Computed values

According to r2SCAN+rVV10, Cs2Pt3Se4 in Fmmm has a dω/dP of the highest-frequency phonon of 3.0 cm-1/GPa, a Grüneisen parameter γi of the highest-wavenumber mode of 0.30, a lowest mode Grüneisen parameter γi, excluding modes below 50 cm-1 of -0.3 and a bulk modulus of elasticity of 24 GPa.
According to r2SCAN meta-GGA, SrPt2Ge2 in P4/nmm has a dω/dP of the highest-frequency phonon of 4.0 cm-1/GPa, a Grüneisen parameter γi of the highest-wavenumber mode of 2.08, a lowest mode Grüneisen parameter γi, excluding modes below 50 cm-1 of 0.5 and a bulk modulus of elasticity of 110 GPa.
At the r2SCAN meta-GGA level, hexagonal GdPdP in P63/mmc, hexagonal shows a dω/dP of the highest-frequency phonon of 5.0 cm-1/GPa, a Grüneisen parameter γi of the highest-wavenumber mode of 1.88, a lowest mode Grüneisen parameter γi, excluding modes below 50 cm-1 of -2.9 and a bulk modulus of elasticity of 116 GPa.
At the r2SCAN meta-GGA level, Zn2PN3 in Cmc21 shows a dω/dP of the highest-frequency phonon of 5.0 cm-1/GPa, a Grüneisen parameter γi of the highest-wavenumber mode of 0.99, a lowest mode Grüneisen parameter γi, excluding modes below 50 cm-1 of 0.4 and a bulk modulus of elasticity of 196 GPa.
According to r2SCAN+rVV10, HgCd3Te4 in I-42m has a dω/dP of the highest-frequency phonon of 7.0 cm-1/GPa, a Grüneisen parameter γi of the highest-wavenumber mode of 1.90, a lowest mode Grüneisen parameter γi, excluding modes below 50 cm-1 of 1.4 and a bulk modulus of elasticity of 43 GPa.
At the r2SCAN meta-GGA level, CaMg5S6 in C2/m shows a dω/dP of the highest-frequency phonon of 4.5 cm-1/GPa, a Grüneisen parameter γi of the highest-wavenumber mode of 0.97, a lowest mode Grüneisen parameter γi, excluding modes below 50 cm-1 of 0.92 and a bulk modulus of elasticity of 75 GPa.
At the r2SCAN meta-GGA level, hexagonal Au2InGa2 in P63/mmc, hexagonal shows a dω/dP of the highest-frequency phonon of 4.1 cm-1/GPa, a Grüneisen parameter γi of the highest-wavenumber mode of 2.20, a lowest mode Grüneisen parameter γi, excluding modes below 50 cm-1 of 2.2 and a bulk modulus of elasticity of 89 GPa.
According to r2SCAN meta-GGA, orthorhombic CrN in Cmcm, orthorhombic has a dω/dP of the highest-frequency phonon of 3.2 cm-1/GPa, a Grüneisen parameter γi of the highest-wavenumber mode of 1.25, a lowest mode Grüneisen parameter γi, excluding modes below 50 cm-1 of 1.06 and a bulk modulus of elasticity of 261 GPa. In experiments on CrN (Pnma), the bulk modulus is 262 GPa (powder, 295 K, synchrotron XRD in a diamond-anvil cell).